Ba3NdRu2O9 (P63/mmc): theory against experiment

Volume: calculated: r2SCAN 15.24 Å³/atom | measured: 14.96 Å³/atom (diffraction)